Computed values

[DFT-r2SCAN] Li8ZrW6N12 (space group C2/m): volume = 9 Å³/atom
[r²SCAN+rVV10] Mg2PdAgGeSb (space group P2_1/m): volume = 19 Å³/atom
[r²SCAN+rVV10] PbSn7O16 (space group P2): volume = 12 Å³/atom
[r²SCAN+U] CrTaO4 (space group P2/m): volume = 12 Å³/atom
[DFT-r2SCAN] CaHg3Ti4O12 (space group Im-3): volume = 11 Å³/atom
[DFT-r2SCAN] Rb4Au3Br (space group P4/mmm): volume = 35 Å³/atom
[DFT-r2SCAN] spinel ZnGa2O4 (space group Fd-3m): volume = 10 Å³/atom
[r²SCANh] Na3AgAu2Se3 (space group P2_1/m): volume = 30 Å³/atom
[r²SCAN+rVV10] HgIn2Te4 (space group P2_12_12_1): volume = 35 Å³/atom; vs measured: HgIn2Te4 (I-4): volume = 33.81 Å³/atom (diffraction)
[r²SCAN+U] Fe2Cr2As2O9 (space group Pbam): volume = 12 Å³/atom
[r²SCAN+rVV10] TiGeTe (space group P4/nmm): volume = 21 Å³/atom
[DFT-r2SCAN] CeThON2 (space group P3m1): volume = 15 Å³/atom
[r²SCAN+rVV10] ordered In0.875Ga0.125P (space group F-43m): volume = 25 Å³/atom
[DFT-r2SCAN] Ta2Nb2V7Ge (space group P3m1): volume = 15 Å³/atom
[DFT-r2SCAN] half-Heusler LaPtBi: volume = 28 Å³/atom
[rev-vdW-DF2] Cs2Au3 (space group Immm): volume = 31 Å³/atom
[DFT-PBEsol] Cs3Na3Be3(BO3)4 (space group R3m): volume = 14 Å³/atom
[r²SCAN+D4] NbSi2P4 (space group R3m): volume = 19 Å³/atom
[HSE06+D3] NaSnN (space group R3m): volume = 17 Å³/atom; vs measured: NaSnN (P63mc): volume = 17.44 Å³/atom (220 K, diffraction)
[HSEsol] CsHgScSe3 (space group Cmcm): volume = 29 Å³/atom
[r²SCAN+U] Ag2Ni3Mn3FePt(AsO4)2(PO4)4 (space group C2): volume = 12 Å³/atom
[DFT-r2SCAN] Ni3CuBe4 (space group Im-3m): volume = 9 Å³/atom
[DFT-r2SCAN] PO2 (space group R3m): volume = 15 Å³/atom
[r²SCANh] ordered Mg0.5Cd0.5Sb (space group P2_1/c): volume = 29 Å³/atom
[DFT-r2SCAN] Li2YScCO2 (space group R3m): volume = 11 Å³/atom
[DFT-r2SCAN] Hf2TiIr3BiSb2 (space group I-4m2): volume = 21 Å³/atom
[DFT-PBEsol] YTh3Si8 (space group P-4m2): volume = 20 Å³/atom
[DFT-r2SCAN] Y3Pd8Sb4 (space group Fm-3m): volume = 19 Å³/atom
[r²SCAN+rVV10] BaInTeI (space group R3m): volume = 43 Å³/atom
[DFT-r2SCAN] LiGeBS4 (space group I-4): volume = 19 Å³/atom
[r²SCAN+rVV10] CaMgTe2 (space group P-3m1): volume = 29 Å³/atom
[DFT-r2SCAN] BaGeO2 (space group Cmcm): volume = 20 Å³/atom